Computed values

| crystal | space group | case | functional | remark | result | measured |
|---|---|---|---|---|---|---|
| Hf$_5$C$_2$Ge$_2$Sn | R3m, No. 160 | - | DFT-PBEsol | - | V/N 19.9 Å3/atom | - |
| YAl$_5$N$_6$ | P3m1, No. 156 | (11-20) plane strained biaxially by +4.5% | DFT-PBE | - | electron effective mass m* 0.31 m0 | - |
| Au5Ga | R32 | - | PBEsol+D3(BJ) | - | calculated band gap E$_g$ 0.00 eV | - |
| In$_8$P$_3$As$_5$ | Amm2, No. 38 | ordered Amm2 structure with 42% unlike-atom pairs | DFT-r2SCAN | - | E$_f$ -0.38 eV/atom | - |
| W$_2$Mo | Fmmm, No. 69 | - | DFT-PBEsol | - | N(E) within ~0.2 eV of E$_F$ 0.516 states/eV per atom; mean carrier speed at the Fermi energy 7.420 10⁵ m/s; unscreened plasma energy averaged over polarisation directions 7.783 eV; ⟨ρλ⟩ (orientational average) 7.383 10⁻¹⁶ Ω m² | - |
| platinum disulphide (PtS$_2$) | P-3m1, No. 164 | - | r²SCAN+D3(BJ)-ATM | doubtful: it relaxed to a cell whose proportions differ from the given one's by over 8% | frequency of the lowest Γ-point optical mode (negative values denote imaginary frequencies) 305.0 cm-1 | - |
| SnGeSb$_4$Te$_8$ | - | sheet | DFT-PBEsol | - | m$_h$* (harmonic average over directions) 0.350 m0 | - |
| CV$_2$ | P-3m1, No. 164 | - | DFT (LDA) | - | N(E) within ~0.2 eV of E$_F$ 0.563 states/eV per atom; mean carrier speed at the Fermi energy 2.205 10⁵ m/s | - |
| gallium monotelluride (GaTe) | - | sheet | DFT-PBEsol | without LO-TO splitting | maximum zone-center phonon frequency (no LO-TO splitting) 285 cm-1 | - |
| Ti4S3Se4Te | P3m1 | - | DFT (LDA) | - | N(E) within ~0.4 eV of E$_F$ 0.527 states/eV per atom | - |
| Cr3TaCN3 | P3m1 | - | SCAN | - | N(E) within ~0.2 eV of E$_F$ 0.381 states/eV per atom | - |
| Rb2Cs2Se3S3 | Cm | - | PBE+D3(BJ) | - | electron effective mass m* 0.61 m0 | - |
| Cd$_2$SSe | P3m1, No. 156 | (0001) plane strained biaxially by +1% | DFT-PBEsol | - | strain along the (0001) plane normal -0.904 % | - |
| ZrS3 | P21/m | -1% biaxial strain in the (001) plane | HSE06@PBE | - | calculated band gap E$_g$ 1.99 eV | unstrained ZrS3 (P21/m): band gap 2.0 eV (roughly, at an unstated temperature) |
| Ta$_3$NbC$_4$ | C2/m, No. 12 | uniaxial [010] strain of +1.6% | DFT-r2SCAN | - | longest Ta–neighbour distance in the first coordination sphere 2.246 angstrom; average transverse strain -0.371 % | - |
| zinc telluride (ZnTe) | R3m, No. 160 | - | DFT-PBEsol | - | bulk modulus B$_0$ 51 GPa | ZnTe (zincblende, F-43m): bulk modulus 51 GPa |